Simulation summary

| Compound | Symmetry | Case | Functional | Remark | Result | lab value |
|---|---|---|---|---|---|---|
| Pt$_{2}$Se$_{3}$Te | - | sheet | HSE06+D3(BJ) | - | calculated width of the largest electronic gap close to E$_{F}$ 0.846 eV; calculated energy gap between occupied and unoccupied states 0.846 eV | - |
| AsCuPd$_{6}$ | I4/mmm | - | r2SCAN+rVV10 | - | heat of formation -0.19 eV/atom | - |
| N$_{2}$SrTi | P4/nmm | (100)-oriented surface, 13.5 Å slab | HSE12+SOC | - | calculated smallest direct gap 2.810 eV | bulk N2SrTi (P4/nmm): band gap 1.63 eV (polycrystal, optical absorption edge) |
| PdPtSn | P31m | - | r2SCAN | - | lattice parameter a 7.318 angstrom; c-axis length 3.365 angstrom | - |
| C$_{2}$Mg | P4$_{2}$/mnm | carbon-site selenium, on 1 of 32 sublattice sites | evGW0@r2SCAN | - | calculated energy gap between occupied and unoccupied states 1.967 eV | - |
| Rb6Zn3PTe5 | P-1 | far pair | r2SCAN+D3(BJ) | doubtful: it includes the strain energy of another functional's geometry | pair interaction energy (negative = attractive) 0.017 eV | - |
| BaMnO$_{6}$SrZr | F$\bar{4}$3m | - | mBJ | not the ground state | maximum local spin moment 2.545 Bohr magnetons | - |
| GaIrZr$_{4}$ | I422 | - | r2SCAN | - | mean density of states in a window of roughly ±0.2 eV centred on E$_{F}$ 0.822 states/eV per atom | - |
| CsNbTe$_{4}$Tl$_{2}$ | I$\bar{4}$2m | (001)-oriented surface, 9.0 Å slab | PBEsol | - | ionization energy 5.20 eV | - |
| AuLaSn | P6$_{3}$mc | (11$\bar{2}$0)-oriented surface, 7.1 Å slab | r2SCAN | - | E$_{vac}$ − E$_{F}$ 3.78 eV | - |
| CoFe$_{3}$Ni | - | (11-20) film, ≈7-Å-thick layer | r2SCAN | not the ground state | calculated band-gap energy 0.00 eV | - |
| LuSn$_{2}$ | Cmcm | (001)-oriented surface, 4.3 Å slab | HSE12 | - | E$_{vac}$ − E$_{F}$ 3.60 eV | - |
| Zr4Sn2CN | P-3m1 | (11-20) surface, 5.0 Å film | HSE06 | doubtful: it includes the strain energy of another functional's geometry | surface formation energy 1.79 J m-2 | - |
| hcp Co | - | - | PBEsol+DMFT | - | max. long-lived d moment (PM state) 0.683 Bohr magnetons; largest unscreened (instantaneous) d-shell local moment 1.598 Bohr magnetons | - |
| K$_{3}$P | P6$_{3}$/mmc | - | SevenNet-0 (machine-learned potential) | - | volume per atom 35.7 Å3/atom | - |
| AgAl$_{5}$Ti | Cm | - | r2SCAN+rVV10 | - | volume per atom 16.3 Å3/atom | - |
| FeNbP | Pnma | (010)-oriented surface, 3.6 Å slab | PBEsol | - | E$_{vac}$ − E$_{F}$ 4.41 eV | - |
| RbNaMg2Bi2 | P4mm | neutral Mg vacancy, 24-atom cell | r2SCAN+D3(BJ)-ATM | doubtful: the moment doesn't fit the electron count, so bands are partly filled on this k-mesh | total spin magnetic moment of the cell 0.646 Bohr magnetons; maximum local spin moment 0.128 Bohr magnetons | - |
| Al$_{2}$AsInN$_{2}$ | Cm | nitrogen-site phosphorus (site 1 of 4), on 1 of 12 sublattice sites | r2SCAN | - | mean density of states in a window of roughly ±0.4 eV centred on E$_{F}$ 0.041 states/eV per atom | - |
| Al$_{5}$Co$_{4}$Fe | P4/mmm | neutral iron monovacancy, 40-atom cell, chemical potentials of the pure elements | PBEsol | - | formation enthalpy 0.96 eV | - |
| MgCdSSe | Cm | (010) surface, 8.3 Å film | HISS | - | ionization energy 7.09 eV | - |
| LaRh$_{2}$Zn$_{5}$ | Immm | - | r2SCAN | - | mean density of states in a window of roughly ±0.4 eV centred on E$_{F}$ 0.446 states/eV per atom | - |
| HfSe$_{6}$Te$_{2}$Zr$_{3}$ | Cm | selenium-site bromine (site 4 of 6), on 1 of 24 sublattice sites | r2SCAN+D3(BJ) | - | lattice parameter a 26.46 angstrom; b lattice parameter 3.825 angstrom; c-axis length 6.619 angstrom; mean dopant-site bond length (CN = 3) 2.841 angstrom; volume change per atom -0.025 % | - |
| Ca3MgO8 | R-3 | - | HSE06 | - | heat of formation -1.92 eV/atom | - |